Ta$_2$Zr$_3$ (#69)
functional: MACE-MPA-0 (machine-learned potential)
average volume per atom: 21.1 Å^3/atom

Rb2PbGeBr6 (R-3), at 3 GPa
functional: r2SCAN
average volume per atom: 32.4 Å^3/atom

BaMgC$_2$O$_6$ (#148)
functional: HSE06
average volume per atom: 12.3 Å^3/atom
measured: BaMgC2O6 (R32): volume 12.21 Å³/atom (diffraction)

Ti$_3$NbRu$_4$ (#47)
functional: r²SCAN+SOC
average volume per atom: 14.8 Å^3/atom